Simulation summary

Mg4Ge4SN7 in P1, distant dopant pair by GGA-PBEsol -> interaction energy of the pair (negative for attraction) -0.377 eV
KTiSe2 in R3m, (11-20) surface, 7.5 Å film by GGA-PBE -> electron affinity 2.2 eV
CrF2 in P21/c by GGA-PBEsol -> volume 13 Å³/atom; vs experiment: volume = 12.96 Å³/atom (diffraction)
CsCl-type CsI(110) slab, thickness t = 12.7 Å by PBE0@PBE -> ionization energy 6.0 eV; vs experiment: CsI (Pm-3m): ionisation energy = 6.4 eV (photoemission threshold)